DFT results

Ca₃Na₃P₂Sb (space group P-62m) by r2SCAN meta-GGA => formation energy from the elements -0.9 eV/atom
MgPtSi (space group F-43m) by HSE12 => volume per atom 17 A^3/atom
BaCuSr (space group I4mm) by DFT (PBEsol) => bulk modulus B0 19 GPa
B1 strontium sulphide, -0.8% uniaxial strain along [111] by PBEsol on HSE06 bands + SOC => electron mobility averaged over all directions at room temperature 52.62 cm² V⁻¹ s⁻¹, electron mobility along the stress direction at room temperature 52.55 cm² V⁻¹ s⁻¹, average electron mobility perpendicular to the stress at room temperature 52.65 cm² V⁻¹ s⁻¹
AlCu₃ (space group P4/mmm) by DFT (PBEsol) => electron-phonon resistivity at 300 K 4 uOhm cm
CdMg₂Te₄Zn (space group Pm), +2.4% biaxial strain in the (001) plane, other dimensions held by AM05 => calculated bandgap 1.3 eV
In2Al5As7 (space group R3m) by DFT-LDA => calculated minimum direct energy gap 0.756 eV
Rh2O3(II)-type gallium(III) oxide, -1% uniaxial strain along [001] by evGW0@PBEsol => calculated minimum direct energy gap 4.731 eV; vs experiment: unstrained Ga2O3 (β, C2/m): smallest direct gap 4.9 eV (ARPES)
Ti2TaAl3 (space group Cmmm) by DFT (PBEsol) => bulk modulus B0 135 GPa
BeSeTeZn (space group P3m1), at 1.5 GPa by DFT-LDA => calculated minimum direct energy gap 1.403 eV
CdI2-type SiS2 (space group P-3m1), +1.5% uniaxial strain along [11-20] by PET-OMAD-S+D3(BJ) (machine-learned potential) => volume per atom 17 A^3/atom; vs experiment: unstrained SiS2 (I-42d): volume 21.34 Å³/atom (diffraction)
fluorite-type PtSn₂ (space group Fm-3m) by optB86b-vdW => softest optical mode frequency at q = 0 (negative if unstable) 126.7 1/cm
Ge₃Mg₄N₈Si (space group P1) by optB88-vdW (remark: doubtful: it includes the strain energy of another functional's geometry) => energy of mixing ΔE_mix (reference states: MgSiN₂ and MgGeN₂, both in space group Pna21) 5.001 meV atom⁻¹
GeIKO₆ (space group P312) by r2SCAN meta-GGA (remark: doubtful) => mh* (harmonic average over directions) 4.942 m₀
AlGaIn₂P₄ (space group P3m1) by DFT (PBEsol) => volume per atom 23 A^3/atom
AuC₄N₃ (space group Ima2) by DFT-LDA (remark: doubtful) => electron effective mass m* 2.67 m₀
Lu2Sc3In2N7 (space group R3m) by r2SCAN+D3(BJ)+SOC (remark: doubtful: it includes the strain energy of another functional's geometry) => formation energy from the elements -1.6 eV/atom
FScSe (space group C2/m) by DD-RSH-CAM => calculated minimum direct energy gap 3.114 eV
AgGaHf (space group Amm2) by HSE03 => calculated bandgap 0.0 eV
AlAsOZn (space group Pca2₁) by DFT (PBEsol) => bulk modulus B0 85 GPa
Ag2AlAsS4 (space group P1), +2.4% biaxial strain in the (001) plane, other dimensions held by r2SCAN meta-GGA => calculated bandgap 1.5 eV
Cu₄MgSc (space group F-43m), -2% uniaxial strain along [111] by DFT (PBEsol) => density of states within about 0.2 eV of the Fermi energy 0.530 states/eV per atom, strain energy 3.516 meV atom⁻¹, uniaxial stress (+ tensile, − compressive) -3.939 GPa
InAsO4 (space group Cmcm) by PET-OMAD-S (machine-learned potential) => elastic Debye temperature θD 388.8 K
CoPd₅ (space group P-62m), +1.5% biaxial strain in the (10-10) plane by DFT-LDA => calculated bandgap 0.0 eV
Hf₂IrPd (space group Fm-3m) by WC => density of states within about 0.2 eV of the Fermi energy 0.788 states/eV per atom
chlorine trifluoride (space group Cmc2₁) by MACE-MPA-0+D3(BJ) (machine-learned potential) (remark: doubtful: it relaxed to a cell whose proportions differ from the given one's by over 8%) => volume per atom 16 A^3/atom; vs experiment: ClF3 (P21/c): volume 16.09 Å³/atom (diffraction)
ZnHgS2 (space group I-42d) by HSE06 hybrid DFT => formation energy from the elements -0.6 eV/atom
C₃FN (space group P2₁/m) by HSE06+D3 (remark: without LO-TO splitting) => highest-frequency Γ mode without LO–TO splitting 2485 1/cm
CdF₆Tl₂Zn (space group Fm-3m) by HSE06 hybrid DFT (remark: without LO-TO splitting) => highest-frequency Γ mode without LO–TO splitting 481 1/cm
AgCo₄Nb (space group F-43m) by HSE06 hybrid DFT (remark: doubtful) => volume per atom 14 A^3/atom
Cl₄HgTi₂ (space group C2/m), at 1 GPa by rVV10 => softest optical mode frequency at q = 0 (negative if unstable) 13.89 1/cm
CsKNb₂O₆ (space group R3m) by DFT (PBEsol) => highest zone-center phonon frequency of the computed cell 842.3 1/cm